Calculated properties

r2SCAN gives the (10-2) facet of monoclinic LaSb₃O₉ (space group P2₁/m) an ionization potential (IP) of 6.92 eV.
r2SCAN gives the (100) facet of triclinic PbBi₁₆O₁₉(SO₃)₇ (space group P1) a surface energy per unit area of 0.35 J m⁻².
r2SCAN gives the (110) facet of wurtz-stannite Cu₂MgSiS₄ an adsorption energy of intact H₂ (r²SCAN) of -0.12 eV.
r2SCAN gives the (010) surface of CaSnO3 (space group Pnma) (remark: from the mean of two faces 1.5 eV apart; about 1.3 eV more on a face of like energy) a semi-local DFT ionization potential (IP) of 5.96 eV and an electron affinity at the semilocal level of 2.71 eV. In the lab, CaSnO3 (Pnma) shows an ionisation energy of 8.207 eV (film, 17 nm, in situ UPS).
the study of a defect (r2SCAN, against HSE06's band edges, with one trapped carrier's self-interaction removed) predicts that a gallium substitutional on germanium (Ga_Ge) in tetragonal HfGeO₄ (space group I4₁/a) has an E_form (mid-gap Fermi level, growth conditions favoring the defect) of -0.26 eV.
r2SCAN predicts that hexagonal TaN (space group P6₃/mmc) has an E_f of -0.98 eV/atom. Experimentally, TaN (hexagonal) has a formation enthalpy of -251 kJ/mol (298 K).
G0W0 from r2SCAN, before the exciton predicts that rock-salt CaSe has a theoretical G0W0 band gap without excitonic effects of 4.00 eV.
HSE06 gives tetragonal Ag₂CuSbS₄ (space group I-4) a theoretical band gap E_g of 1.10 eV.
r2SCAN+rVV10 predicts that CdSb2O6 (space group P-31m) has a modulus of elasticity in shear of 57 GPa and an E of 149 GPa.
r2SCAN gives NaYZn17 (space group R3m) a volume of 15.5 Å³/atom.
r2SCAN0 gives BaCdHf7O16 (space group R3) a volume of 12.4 Å³/atom.
r2SCAN gives cubic Sc₃Cu₃Sb₄ (space group I-43d) a ρ of 6.75 g/cc, a decomposition energy (negative if stable) of 50 meV atom⁻¹ and a cohesive energy (E_coh) of 4.02 eV/atom.
r2SCAN predicts that the (11-2) facet of monoclinic BaPd₂SnSb (space group P2₁/m) has a vacuum work function of 3.71 eV.
r2SCAN+rVV10 predicts that tetragonal Ga₂SiTe (space group I-42d) has a ρ of 4.80 g/cc, a decomposition energy (negative if stable) of 28 meV atom⁻¹ and a cohesive energy (E_coh) of 3.52 eV/atom.
r2SCAN predicts that the (120) facet of orthorhombic ZrTiSi₂ (space group Pmn2₁) has a ΔE_F* (r2SCAN) of -1.662 eV.
r2SCAN predicts that the (021) facet of orthorhombic V₂₀PtSi₄C₇ (space group Cmm2) has a surface energy per unit area of 2.47 J m⁻².
r2SCAN+U (on a learned potential's structures, which DFT didn't relax again where its forces were small, with any size correction from that potential's own relaxations) predicts that orthorhombic Sr₂GdCu₃O₇ (space group Pmmm) (remark: here with no correction for the supercell's size) has an oxygen vacancy migration energy for three-dimensional diffusion of 1.11 eV.
r2SCAN+rVV10 predicts that rhombohedral Ba₂PBr (space group R-3m) has an E_f of -1.85 eV/atom.
r2SCAN gives the (100) facet of rock-salt TaC (space group Fm-3m) a ΔE_H* (r2SCAN) of -0.03 eV.
r2SCAN+rVV10 predicts that δ-K₃AlF₆ has a net magnetization of 0.00 μ_B/atom.
r2SCAN predicts that orthorhombic CaZn₂In (space group Pmma) has a volume of 20.9 Å³/atom.
r2SCAN+rVV10 predicts that the (101) facet of monoclinic Bi₄As₃Te (space group Pm) has a surface energy per unit area of 0.39 J m⁻².
r2SCAN predicts that DyYFe4 (space group F-43m) has a ρ of 7.99 g/cc and a density of states at the Fermi level of 1.01 per eV per atom.
r2SCAN gives tetragonal ScRuZn₂ (space group I4/mmm) a net magnetization of 0.00 μ_B/atom.
r2SCAN predicts that the (100) facet of tetragonal Sr₂GaO₃Br (space group P4/nmm) (atoms: as cut) has a semi-local DFT ionization potential (IP) of 4.71 eV and an electron affinity at the semilocal level of 1.76 eV.
r2SCAN+rVV10 gives orthorhombic CsBa₂As₅ (space group Cmc2₁) a theoretical band gap E_g of 0.66 eV.
a search for surface states (r2SCAN) gives wolframite InNbO₄ a theoretical extent of unoccupied surface states into the band gap of 0.07 eV, a theoretical in-gap extent of occupied surface states above the bulk VBM of 0.00 eV and a theoretical energy range of the band gap covered by surface states of 0.07 eV.
r2SCAN+rVV10 gives chalcopyrite AgAlS₂ a modulus of elasticity in shear of 19 GPa and an E of 52 GPa.
r2SCAN+U gives triclinic Ba₈Ca₇HgMo₈F₅₆ (space group P1) (remark: the magnetic order is undecided) a largest atomic magnetic moment of 1.73 Bohr magnetons, a saturation magnetisation μ_0M_s of 0.23 T and a min(E_non-FM) − E_FM of 0.0 meV per magnetic atom.
r2SCAN gives tetragonal Nb₃Tc (space group P4/mmm) a net magnetization of 0.00 μ_B/atom.
r2SCAN gives a dilute Co impurity in monoclinic Ti₁₆CoSi₃₁ (space group C2) (remark: with the Co on Ti) a dissolution energy of the dopant of 0.48 eV, a dopant solution enthalpy ΔH_sol at the solid solubility limit of 1.69 eV, a change in supercell volume induced by a single dopant atom of -7.6 Å³ and a solute-vacancy binding energy of 0.59 eV.
r2SCAN+rVV10 predicts that monoclinic SmTiO₃Cl (space group C2/m) has a volume of 15.3 Å³/atom. Experimentally, it has a volume of 15.44 Å³/atom (diffraction).